Computed values

Calculations on a (010) slab of FeCo (about 10 Å thick ({110} on the underlying cubic axes)) with PW91 yield a magnetic moment of 2.18 μB/atom.
Calculations on MgMnGe in P4/nmm with PBE+D2 yield a magnetic moment of 0.65 μB/atom.
With PBE+D4, we obtain for the (010) face of monoclinic CuNa2F4 in P21/c (4.6 Å film) a magnetic moment of 0.14 μB/atom.
With LDA, we obtain for the (0001) surface of Co2Ni in P-3m1 (12.0 Å film) a magnetic moment of 1.33 μB/atom.
With PBEsol, we obtain for fcc Ni a magnetic moment of 0.64 μB/atom. Measurements on Ni (Fm-3m) find a saturation moment per atom of 0.6 μB (fcc).
With PBEsol, we obtain for rhombohedral Ga2V3Nb3 in R32 (remark: doubtful) a magnetic moment of 0.15 μB/atom.
With PBE, we obtain for the (001) face of FeSi-type MnSi (6.8 Å film) a magnetic moment of 0.87 μB/atom.
With PBEsol, we obtain for cubic TiCo in Pm-3m (remark: doubtful) a magnetic moment of 0.28 μB/atom.
With AM05, we obtain for CoRu in P4/mmm a magnetic moment of 0.25 μB/atom.
Calculations on the (110) surface of NiFe in P4mm (7.1 Å film) with PBE yield a magnetic moment of 1.68 μB/atom.
Calculations on the (001) face of FeB-type MnB (4.1 Å film) with r2SCAN yield a magnetic moment of 1.46 μB/atom.
With PBE, we obtain for the (010) face of monoclinic Ni2Pt in P21/m (5.3 Å film) a magnetic moment of 0.66 μB/atom.
With vdW-DF-C09, we obtain for monoclinic VFeS2Te2 in Cm a magnetic moment of 0.13 μB/atom.
With PBE, we obtain for monoclinic Ni3Fe2 in C2/m a magnetic moment of 1.41 μB/atom. In experiments on Fe0.4Ni0.6 (alloy, Fm-3m), the saturation moment per atom is 1.5 μB (magnetisation).
Calculations on the (101) face of tetragonal Cr2BaAs2 in I4/mmm (11.5 Å film) with PBEsol (remark: not the ground state) yield a magnetic moment of 1.04 μB/atom.
With rev-vdW-DF2, we obtain for a two-dimensional (2D) nanosheet of monoclinic MoCoS2Se2 in Cm (1 layer) a magnetic moment of 0.15 μB/atom.